- AgTlS (#187): r2SCAN energy of formation -0.29 eV per atom [lab value: AgTlS (Pnma): formation enthalpy -0.2519 eV/atom (298 K, EMF)]
- TaNbGe (#69): HSE06 (remark: without LO-TO splitting) top optical phonon 309 cm⁻¹
- Cd2YSbO6 (#146): PBEsol hole mass (harmonic mean over directions) 2.816 m_e, shear modulus (Hill average) 65.14 GPa, Young's modulus (Hill average) 171.4 GPa, elastic constant C11 270.9 GPa, elastic constant C12 135.6 GPa
- ordered MgSe0.5Te0.5 (#122): PET-OMAD-S (machine-learned potential) energy of formation -1.01 eV per atom
- Co2RhNi3Zn6 (#71): MACE-MPA-0 (machine-learned potential) energy of formation -0.18 eV per atom
- Au5Cu3 (#123): EAM (force field) bulk modulus 140 GPa
- A15 V3Pt (Pm-3n): CHGNet 0.3.0 (machine-learned potential) volume 14.0 Å³ per atom [lab value: volume 13.89 Å³/atom (diffraction)]
- HfZrSe2Te2 (#164), (0001)-plane biaxial strain: -0.5%: optB88-vdW theoretical band gap 0.00 eV
- KAu (#225): RS-DDH theoretical band gap 3.27 eV
- In2AlGaN3Sb (#6): r2SCAN energy of formation -0.18 eV per atom
- Ca3NbN3 (#63): PBEsol mean electron mass 0.73 electron masses
- LaFe2Ge2 (#139): rev-vdW-DF2 density of states within about 0.2 eV of the Fermi level 0.881 states/eV per atom
- BaCdOPo (#186): PBEsol (remark: without LO-TO splitting) top optical phonon 482 cm⁻¹
- Zr2PtSi2 (#127): r2SCAN resistivity from phonons at 300 K (in the basal plane) 86.86 μΩ cm, resistivity from phonons at 300 K (along c) 91.63 μΩ cm, electron-phonon coupling constant λ 0.549, electrons' mean free path at 300 K 4.071 nm
- Sc4Se5S (Fdd2): vdW-DF3-opt2 (remark: doubtful: it includes the strain energy of another functional's geometry) energy of mixing from Sc2S3 and Sc2Se3 in the Fddd structure 2.479 meV/atom
- Mg2HgSn (#225): vdW-DF2 lowest optical phonon at the zone centre (negative if imaginary) 56.45 cm⁻¹
- LiAgPbF6 (#149): PBEsol volume 14.3 Å³ per atom
- BeHgS2 (#31): HSE06 (remark: doubtful: it includes the strain energy of another functional's geometry) energy relative to the P-4m2 structure -16.78 meV/atom
- ordered VMo0.25W0.75 (#69): SevenNet-0 (machine-learned potential) highest zone-centre vibration of the computed cell 214.8 cm⁻¹
- Lu2Si2O7 (P21/c): LDA theoretical smallest direct gap 4.696 eV [lab value: Lu2Si2O7 (C2/m): optical gap 7.15 eV (10 K, exciton peak in synchrotron VUV luminescence excitation)]
- COS (#160): HSE06+D3 theoretical band gap 6.18 eV
- InAlBSb3 (#31): optPBE-vdW energy of formation 0.15 eV per atom
- Y2AlN3 (#71), (010)-plane biaxial strain: +2.4%: HISS theoretical smallest direct gap 2.921 eV
- HgMgZnS2Se (#6): MACE-MPA-0+D3(BJ) (machine-learned potential) shear modulus (Hill average) 15.03 GPa, Young's modulus (Hill average) 41.45 GPa, highest zone-centre vibration of the computed cell 334.8 cm⁻¹, energy of mixing from HgZn2S2Se and HgMg2S2Se in the R3m structure 4.804 meV/atom, Poisson's ratio (Hill average) 0.379, longitudinal speed of sound in a polycrystal 3.892 km/s